formula & space group & case & functional & remark & result & experimental value \\
\hline
TiTa2Ru3 & P4/mmm & - & PET-OMAD-S (machine-learned potential) & - & lowest ω_opt(Γ) (< 0 if imaginary) 79.25 cm^-1 & - \\
alpha-cristobalite silica & - & - & PET-OMAD-S (machine-learned potential) & - & arithmetic mean of the Voigt and Reuss shear moduli 37.50 GPa; VRH Young's modulus 54.48 GPa; elastic constant C11 49.05 GPa; elastic constant C12 2.77 GPa; elastic constant C13 -8.82 GPa; elastic constant C33 39.86 GPa & shear modulus 39.1 GPa (α-cristobalite, 298 K, isotropic average), Young's modulus 65.2 GPa (low cristobalite), C11 59.4 GPa (single crystal, Brillouin scattering), C12 3.8 GPa (Brillouin scattering), C13 -4.4 GPa (single crystal, Brillouin scattering), C33 42.4 GPa (Brillouin scattering) \\
potassium tellurite & P321, no. 150 & - & r2SCAN+D3(BJ) & - & cell volume per atom 19.7 Å3/atom & K2TeO3 (P-3): volume 20.11 Å³/atom (diffraction) \\
MgIrRhAl & F4̄3m, no. 216 & - & PBEsol & - & lowest ω_opt(Γ) (< 0 if imaginary) 175.1 cm^-1; λ 0.106; mean free path of electrons at 300 K 44.72 nm & - \\
L10 AuCu & P4/mmm & - & EAM (force field) & - & cell volume per atom 14.1 Å3/atom & volume 14.39 Å³/atom (diffraction) \\
Co₂NiPt₂Cu & I4/mmm, no. 139 & - & EAM (force field) & - & arithmetic mean of the Voigt and Reuss shear moduli 56.19 GPa; VRH Young's modulus 153.6 GPa; highest phonon frequency at q = 0 for the cell used in the calculation 267.4 cm^-1; mixing enthalpy with respect to P4/mmm Co₂Pt₃Cu and P4/mmm Co₂Ni₃Cu -19.43 meV atom⁻¹; Poisson's ratio (Hill) 0.367; isotropic aggregate V_P 4.311 km/s & - \\
InGa₂BP₄ & R3m, no. 160 & - & MGGAC & - & theoretical E_g^dir 0.822 eV & - \\
Nb3Pd & Pm-3n & on the lattice of V3Pd & PBEsol & - & lowest ω_opt(Γ) (< 0 if imaginary) 102.4 cm^-1 & - \\
NaLiS & F-43m & - & PBEsol & - & static relative permittivity 7.9 & - \\
Zr₃S₅Te & P31m, no. 157 & - & r2SCAN+rVV10 & - & density ρ 4.170 g cm⁻³; average nearest-neighbor distance ⟨d_NN⟩ 2.596 Å; lattice constant a 6.453 Å; lattice parameter c 6.202 Å; average distance from Zr to its 6 nearest neighbors 2.623 Å & - \\
Hf₃SeS₅ & R3, no. 146 & - & rVV10 & - & theoretical band gap E_g 0.88 eV & Hf3SeS5 (alloy, P-3m1): band gap 1.73 eV (300 K, optical absorption edge) \\
ordered Ga₀.₁₂₅Al₀.₈₇₅N & Cmmm, no. 65 & -2% (001) biaxial strain & PBEsol & - & ΔE vs. the undeformed cell 14.77 meV atom⁻¹; mean in-plane stress σ_∥ (positive = tensile) -14.31 GPa & - \\
IrNiCu₂ & P4mm, no. 99 & - & PET-OMat-S (machine-learned potential) & - & lowest ω_opt(Γ) (< 0 if imaginary) 108.0 cm^-1 & - \\
Ge₃C & R3m, no. 160 & uniaxial ε_[112̄0] = -2.25%, ε_⊥ = 0 & SCAN & - & N(E) within ~0.2 eV of E_F 0.134 states/eV per atom & - \\
CdInAlTe₄ & I4̄, no. 82 & - & PET-MAD-S 1.6 (machine-learned potential) & - & lowest ω_opt(Γ) (< 0 if imaginary) 51.85 cm^-1 & - \\
CaPdSn & P4/nmm, no. 129 & - & r²SCAN & - & cell volume per atom 24.5 Å3/atom & - \\
Be2Zn3CdSe2Te4 & C2 & -1% uniaxial strain along [100] & r²SCAN & - & ΔE vs. the undeformed cell 0.400 meV atom⁻¹; uniaxial normal stress (compression negative) -0.498 GPa & - \\
BaZrSe₂ & P6₃/mmc, no. 194 & - & MS1 & - & formation energy per atom -1.49 eV atom⁻¹ & - \\
Sc₂VZnN & P4/mmm, no. 123 & - & HSE06 & - & theoretical band gap E_g 0.00 eV & - \\
ordered K₀.₂₅Rb₀.₇₅IBr₀.₅Cl₀.₅ & P1, no. 1 & - & r²SCAN & doubtful & directionally averaged hole effective mass (harmonic mean) 2.294 m_e & - \\
PbCdSn2Se4 & C2/m & +3% biaxial strain in the (010) plane, other dimensions held & PET-OMat-S (machine-learned potential) & without LO-TO splitting & maximum zone-center phonon frequency (no LO-TO splitting) 142 cm^-1 & - \\
α-sodium aluminate & - & - & LAK & - & formation energy per atom -2.84 eV atom⁻¹ & NaAlO2 (Pna21): formation enthalpy -1136 kJ/mol (298 K) \\
Ag₂ZnGeTe₄ & I4̄, no. 82 & +2.4% [100]/[001] shear strain & MS1 & - & theoretical E_g^dir 0.171 eV & - \\
GaAuBi₂ & R3m, no. 160 & - & N12-SX & - & theoretical band gap E_g 0.00 eV & - \\
PbSiGe₂ & C2/m, no. 12 & keeping the SnSiGe₂ lattice & r²SCAN & without LO-TO splitting & maximum zone-center phonon frequency (no LO-TO splitting) 397 cm^-1 & - \\
Ba2Cd4P2SbAs & I4mm & - & PBEsol & - & elastic constant C11 74.44 GPa; elastic constant C12 25.12 GPa; elastic constant C13 28.89 GPa; elastic constant C33 57.82 GPa; elastic constant C44 -3.86 GPa & - \\
ordered Sn₀.₃₇₅Ge₀.₆₂₅ & R3m, no. 160 & - & PBEsol & - & cell volume per atom 27.3 Å3/atom & - \\
Hg₂Be₃S₄Se & R3m, no. 160 & - & PBEsol & - & cell volume per atom 18.6 Å3/atom & - \\
ordered Sc₀.₅In₀.₂₅Ga₀.₂₅N & Cmmm, no. 65 & - & r²SCAN & - & arithmetic mean of the Voigt and Reuss shear moduli 132.1 GPa; VRH Young's modulus 324.8 GPa; Poisson's ratio (Hill) 0.230; isotropic aggregate V_P 7.884 km/s; transverse sound velocity v_t of the polycrystalline aggregate 4.672 km/s & - \\
LaAuS2 & Pnnm & - & PBEsol & - & cell volume per atom 24.5 Å3/atom & - \\
iron(III) oxide & R3̄c, no. 167 & - & WC & - & N(E) within ~0.2 eV of E_F 0.821 states/eV per atom; spin polarisation in the vicinity of the Fermi level -99.65 %; largest single-site spin moment (m_max) 0.912 μB & ordered moment 5 μB (α, corundum, for Fe) \\
ruthenium(IV) oxide & P4₂/mnm, no. 136 & +2.25% [100]/[001] shear strain & PBEsol & - & λ 0.878; mean free path of electrons at 300 K 4.345 nm & - \\